DFT results

1. Ni9Al3C (P4/mmm), +2.4% biaxial strain in the (001) plane, other dimensions held: DFT (PBE) (remark: doubtful: the average over energy may be far from the value at the Fermi level itself, and can even change the other way) density of states N(E) averaged over approximately E_F ± 0.4 eV 0.674 states/eV per atom
2. Al2 Ga1 In1 O6 (R3, No. 146): SevenNet-l3i5 (machine-learned potential) lowest optical-branch frequency at the BZ center (negative for an imaginary mode) 158.4 1/cm
3. H7 Re1 Sr3 (P63/mmc, No. 194), +3% uniaxial strain parallel to [0001]: GLLB-SC hole conductivity effective mass (directional harmonic mean) 2.799 m₀
4. quartz-type BeF2 (P3121, No. 152): SevenNet-l3i5 (machine-learned potential) V/N 11.5 A^3/atom; vs observed: volume 11.21 Å³/atom (100 K, diffraction)
5. B2 TiRu (Pm-3m), at 4.5 GPa: PET-OMat-S (machine-learned potential) (remark: without LO-TO splitting) highest phonon wavenumber at q = 0 (without LO–TO splitting) 226 1/cm
6. Al2 Ba1 Nb2 O12 Pb3 (I4mm, No. 107): DFT (PBEsol) (remark: doubtful) CBM effective mass 0.41 m₀
7. S2 Sb2 Sn1 Te2, 2D sheet, isotropic in-plane strain of -0.5%: PET-OMAD-S (machine-learned potential) energy relative to the unstrained structure 0.202 meV/atom, avg. in-plane σ_2D (tension > 0) -0.334 N/m
8. rhombohedral LaGaO3 (R-3c, No. 167): r2SCAN+D4 CBM effective mass 0.49 m₀
9. Ge5 Pb1 (P21, No. 4), biaxially strained by -2% in the (001) plane: DFT (PBEsol) calculated bandgap 0.00 eV
10. Nb2O5 (Cmmm), +2.4% uniaxial strain along [100], other dimensions held: r2SCAN meta-GGA (remark: doubtful: it includes the strain energy of another functional's geometry) energy relative to the unstrained structure 15.50 meV/atom
11. InGa3N4 (P3m1): PBE0 calculated bandgap 2.52 eV; vs observed: InGa3N4 (alloy, P63mc): band gap 2.55 eV (film, 105 nm, 295 K, optical transmission)
12. Ge1 Sb2 Se4 (I-4m2, No. 119): DFT (PBE) (remark: doubtful: it includes the strain energy of another functional's geometry) formation enthalpy -0.15 eV atom⁻¹